Calculated properties

When the (211) surface of YCoAl4 (space group Pmma) (no spin) is calculated with DFT (r2SCAN), the surface energy σ is 1.47 J/m^2.
We ran PBEsol+DMFT at 600 K with a fixed double counting on La2CoBi4 (space group No. 115) (double counting: fixed, kelvin: 600) and found that its proportion of states on the magnetic ions at the poorer edge of the DMFT band gap, defined as 0 if the gap is absent or set by a broad band is 0.00 %.
When MnPtSi (space group No. 189) is calculated with DFT (r2SCAN), the heat of formation is -0.67 eV atom⁻¹.
We ran DFT (r2SCAN) on ErCoGe (space group No. 129) and found that its heat of formation is -0.67 eV atom⁻¹.
When IrVO3 (space group No. 6) is calculated with r2SCAN+U, the crystallographic density Dx is 9.08 g cm⁻³, the energy relative to the most stable decomposition products is 73 meV/atom and the DOS at the Fermi level is 0.26 per eV per atom.
We ran DFT (r2SCAN) on Cr2OsO6 (space group P42/mnm) and found that its theoretical band gap Eg is 0.13 eV.
As measured, V2O5 (Pmmn) has a smallest direct gap of 2.3 eV (powder, diffuse reflectance). When V2O5 (space group No. 8) is calculated with hybrid DFT (HSE06), the theoretical direct band gap is 1.75 eV.
When Zn2OSe (space group No. 4) is calculated with r2SCAN+rVV10, the crystallographic density Dx is 5.52 g cm⁻³, the energy relative to the most stable decomposition products is 46 meV/atom and the cohesive energy Ec is 3.43 eV atom⁻¹.
When Cu4HfO4 (space group No. 14) is calculated with DFT (r2SCAN), the crystallographic density Dx is 7.12 g cm⁻³, the energy relative to the most stable decomposition products is 60 meV/atom and the cohesive energy Ec is 5.25 eV atom⁻¹.
We ran r2SCAN+rVV10 on Cu5Se3 (space group I4/mmm) and found that its heat of formation is -0.03 eV atom⁻¹.
When Rb2AuBi (space group No. 63) is calculated with DFT (r2SCAN), the crystallographic density Dx is 6.01 g cm⁻³, the energy relative to the most stable decomposition products is -35 meV/atom and the cohesive energy Ec is 2.31 eV atom⁻¹.
We ran DFT (r2SCAN) on the (110) surface of Sc2ZrO (space group Cmmm) and found that its surface energy σ is 1.60 J/m^2.
We ran DFT (r2SCAN) on the (110) face of Mn4Co8Si3B (space group No. 221) and found that its surface energy σ is 2.30 J/m^2.
When CuTiO2(SeO3) (space group No. 2) is calculated with r2SCAN+rVV10, the theoretical direct band gap is 1.34 eV.
When Zr7B3 (space group No. 166) is calculated with DFT (r2SCAN), the maximum magnetic moment on an individual atom is 0.23 μ_B, the magnetisation μ0M is 0.01 T and the Fermi-level spin polarization magnitude is 7 %.
We ran r2SCAN+rVV10 on Mn2Rh2S5 (space group P-4m2) and found that its crystallographic density Dx is 4.89 g cm⁻³, its energy relative to the most stable decomposition products is 51 meV/atom and its cohesive energy Ec is 4.57 eV atom⁻¹.
We ran r2SCAN+U on the (001) face of LiNiOF (space group No. 59) and found that its surface energy σ is 0.57 J/m^2.
When Fe(OH)Br (space group No. 12) is calculated with r2SCAN+U+rVV10, the shear modulus is 17 GPa and the modulus of elasticity in tension is 44 GPa.
We ran DFT (r2SCAN) on the (010) face of Zr4TaWTc4C5 (space group No. 59) and found that its vacuum work function is 4.10 eV.
We ran DFT (r2SCAN) on Co7Pt (space group No. 42) and found that its cell volume per atom is 11.4 Å^3/atom.
We ran r2SCAN+U on Fe7IrO12 (space group R3) and found that its net magnetic moment μ is 0.25 Bohr magnetons per atom.
Measurements on GeSe3 (amorphous) find a density of 4.355 g/cm³ (293 K). We ran DFT (r2SCAN) on GeSe3 (space group No. 78) and found that its crystallographic density Dx is 4.61 g cm⁻³, its energy relative to the most stable decomposition products is 12 meV/atom and its cohesive energy Ec is 3.09 eV atom⁻¹.
When SrLaAl (space group P-4m2) is calculated with DFT (r2SCAN) (remark: the magnetic order is undecided), the maximum magnetic moment on an individual atom is 0.14 μ_B, the magnetisation μ0M is 0.03 T and the Fermi-level spin polarization magnitude is 23 %.
We ran r2SCANh on MoAgAsS (space group No. 160) and found that its theoretical direct band gap is 1.61 eV, its crystallographic density Dx is 7.18 g cm⁻³ and its energy relative to the most stable decomposition products is 85 meV/atom.